Calculated properties

1. La3BiO3 [C2/m], holes: r2SCAN+SOC (remark: The undoped crystal's own electrons and holes change the coefficient by 10 μV/K or more up to 10¹⁸ per cm³ at 600 K and up to 10¹⁹ at 900 K, and the second set's often at heavier doping and lower temperature too. Those values hang on the gap, and on giving electrons and holes the same relaxation time. r2SCAN usually makes a gap too narrow. HSE06 gives these bands a gap of 0.89 eV) Seebeck coefficient at 300 K (doping 1e+18 per cm³) 499 μV/K, Seebeck coefficient at 300 K (doping 1e+19 per cm³) 306 μV/K, Seebeck coefficient at 300 K (doping 1e+20 per cm³) 143 μV/K, Seebeck coefficient at 300 K (doping 1e+21 per cm³) 39 μV/K
2. Dion–Jacobson layered perovskite Nb₂LaCsO₇: r2SCAN volume 15.7 Å³/atom; vs expt.: volume = 15.49 Å³/atom (296 K, diffraction)
3. MoVAlO₇ [Pnma], 300 K: r2SCAN median free path (heat carriers) 7.6 nm, median speed (heat carriers) 3.0 km/s, median lifetime (heat carriers) 2.3 ps
4. ThRb₂F₆ [P6̄2m]: r2SCAN nearest neighbours (Th–F) 2.29 Å, nearest neighbours (Rb–F) 2.76 Å
5. WO₃ (tungsten trioxide) [P2₁/c], negative charge carriers (e⁻): HSE06+SOC Seebeck coefficient at 300 K (doping 1e+18 per cm³) -566 μV/K, Seebeck coefficient at 300 K (doping 1e+19 per cm³) -369 μV/K, Seebeck coefficient at 300 K (doping 1e+20 per cm³) -182 μV/K, Seebeck coefficient at 300 K (doping 1e+21 per cm³) -35 μV/K
6. CuLaO₃ [Pbcm], 300 K: r2SCAN frequency below which heat is carried (50%) 56 cm-1, frequency below which heat is carried (90%) 146 cm-1
7. ZnMn₂O₄ (zinc manganite) [I4₁/amd], 300 K: r2SCAN+U median free path (heat carriers) 120 nm, median speed (heat carriers) 3.4 km/s, median lifetime (heat carriers) 28 ps
8. PtSiSb [Pbca]: r2SCAN rms displacement along one axis at 0 K (Pt) 0.028 Å, rms displacement along one axis at 0 K (Si) 0.046 Å, rms displacement along one axis at 0 K (Sb) 0.033 Å
9. MgK₄Br₆ [R3̄c], 300 K: r2SCAN+rVV10 lattice thermal conductivity (a) 0.45 W/(m K), lattice thermal conductivity (b) 0.45 W/(m K), lattice thermal conductivity (c) 0.62 W/(m K)
10. kesterite SnBeCu₂Se₄: r2SCAN+SOC (remark: The undoped crystal's own electrons and holes change the coefficient by 10 μV/K or more up to 10¹⁸ per cm³ at 600 K and up to 10¹⁹ at 900 K, and the second set's often at heavier doping and lower temperature too. Those values, of which some even have their sign reversed, hang on the gap, and on giving electrons and holes the same relaxation time. r2SCAN usually makes a gap too narrow. HSE06 gives these bands a gap of 1.12 eV) undoped conductivity over relaxation time (300 K) 0.00027 ×10¹⁸ per Ω m s, undoped conductivity over relaxation time (600 K) 0.064 ×10¹⁸ per Ω m s, undoped conductivity over relaxation time (900 K) 0.55 ×10¹⁸ per Ω m s
11. BiCu3S4 [I-42m]: r2SCAN mean phonon frequency (Bi) 83 cm-1, mean phonon frequency (Cu) 127 cm-1, mean phonon frequency (S) 236 cm-1
12. BiScS2 [P1]: r2SCAN+rVV10 and r2SCAN (remark: signs depend on the cell's orientation) piezoelectric stress coefficient (e21) 0.08 C/m², piezoelectric stress coefficient (e22) -0.05 C/m², piezoelectric stress coefficient (e23) 0.14 C/m², piezoelectric stress coefficient (e24) 0.47 C/m², piezoelectric stress coefficient (e25) -0.30 C/m², piezoelectric stress coefficient (e26) -0.04 C/m²
13. Al₄GaAgS₈ [P4̄2m]: r2SCAN energy above hull 16 meV/atom, cohesive energy 4.18 eV/atom, density 2.96 g/cm³
14. AlFeBi₂O₆ [R3]: r2SCAN+U and HSE06 strongest infrared line 136 cm-1, strongest infrared line's intensity 2131 km/mol, total infrared intensity 11325 km/mol, highest polar longitudinal frequency 707 cm-1
15. TlHP₂O₇ [P2₁/c]: r2SCAN (remark: without LO-TO splitting) highest zone-center phonon frequency 3425 cm-1
16. Li₂NaAsO₄ [Pmn2₁], p-type carriers: r2SCAN+SOC (remark: The holes are so heavy that they may hop rather than move in bands, which the calculation assumes) Seebeck coefficient at 900 K (doping 1e+18 per cm³) 900 μV/K, Seebeck coefficient at 900 K (doping 1e+19 per cm³) 702 μV/K, Seebeck coefficient at 900 K (doping 1e+20 per cm³) 504 μV/K, Seebeck coefficient at 900 K (doping 1e+21 per cm³) 307 μV/K